DFT results

* W2InGaO8 [Imm2], at 4.5 GPa: MACE-MPA-0 (machine-learned potential) V/N 11.7 Å^3/atom
* Cd2Zn2S3Se [Pmm2]: HSE06 hybrid DFT calculated direct band gap 2.225 eV
* In4Au4BiSb3 [P-43m]: AM05 formation enthalpy -0.07 eV/atom
* Al5As4Sb [I-4m2]: DFT (PBEsol) lowest optical phonon frequency at Γ (imaginary shown as negative) 57.51 cm^-1
* SrBaNI [P-6m2]: PBEsol+D3(BJ) lowest optical phonon frequency at Γ (imaginary shown as negative) 37.54 cm^-1
* Rb2CuBr3Cl [Amm2]: r2SCAN+rVV10 (remark: not the ground state; doubtful) hole effective mass (harmonic mean over directions) 1.589 mₑ
* CdGa4P4Se [R3m]: r2SCAN meta-GGA theoretical density 4.559 g cm⁻³, average nearest-neighbor distance ⟨d_NN⟩ 2.391 angstrom, cell length a 3.906 angstrom, cell parameter along the c axis 49.15 angstrom, avg. NN distance at the P site (4 neighbors) 2.384 angstrom
* Sr3CaCl4Br4 [Cm]: DFT (PBEsol) V/N 30.6 Å^3/atom
* NiCuBi2 [P-3m1]: GAM V/N 22.3 Å^3/atom
* MgZnI2 [P63/mmc], on the lattice of MgHgI2: r2SCAN meta-GGA ε_∞ (isotropic average) 3.692, n_avg (long-wavelength limit, mean over directions) 1.921, Δn (n_e − n_o) -0.199
* α′-Ag3In, +1% uniaxial strain along [111], other dimensions held: HSE06 hybrid DFT (remark: without LO-TO splitting) maximum zone-center phonon frequency (no LO-TO splitting) 141 cm^-1
* BiAlF6 [R-3]: DFT (PBEsol) calculated electronic band gap 5.49 eV
* chalcopyrite zinc tin arsenide, +0.5% biaxial strain in the (001) plane: DFT (PBEsol) (remark: without LO-TO splitting) maximum zone-center phonon frequency (no LO-TO splitting) 236 cm^-1
* cubic double perovskite strontium aluminum tantalate: r2SCAN meta-GGA cell length a 7.787 angstrom, theoretical density 6.741 g cm⁻³, average nearest-neighbor distance ⟨d_NN⟩ 2.088 angstrom, mean bond length at the Sr site for 12-fold coordination 2.753 angstrom; vs expt.: a = 7.795 Å (polycrystal)
* ScZr3 [P-6m2]: HSE06 hybrid DFT lowest optical phonon frequency at Γ (imaginary shown as negative) 80.24 cm^-1
* ScInN2 [Pmma]: vdW-DF-cx calculated electronic band gap 1.04 eV
* BiYF6 [Fm-3m]: SevenNet-l3i5 (machine-learned potential) incompressibility 62 GPa
* HfPt2Se5Te [Cm]: optB88-vdW V/N 25.1 Å^3/atom
* PtPd3Mn4 [I4/mmm], -2.4% uniaxial strain along [100]: DFT (PBEsol) V/N 13.8 Å^3/atom
* La2Mn2O3S2 [I4/mmm]: WC maximum local spin moment 3.971 Bohr magnetons
* MgCd2Sn [P4/mmm]: SevenNet-l3i5 (machine-learned potential) formation enthalpy -0.05 eV/atom
* Au2AgZn [P4/mmm]: r2SCAN+rVV10 formation enthalpy -0.16 eV/atom
* TiRhP [P-62m]: revTPSS DOS near E_F (about ±0.2 eV) 0.530 states/eV per atom
* Sr4ZnIn [P4/mmm], +2.4% uniaxial strain along [001]: HSE06 hybrid DFT lowest optical phonon frequency at Γ (imaginary shown as negative) 32.21 cm^-1